DFT results

the RPA on the volume (on PBEsol's orbitals) predicts that MgTe (magnesium telluride) in F-43m, #216 has an equilibrium volume V0 within the random phase approximation (RPA) of 33.24 Å^3/atom. Experimentally, MgTe (P63mc) has a volume of 33.00 Å³/atom (diffraction).

HSE06 hybrid DFT predicts that SrCaSn in Pnma, #62 has a magnetic moment of 0.00 μ_B/atom.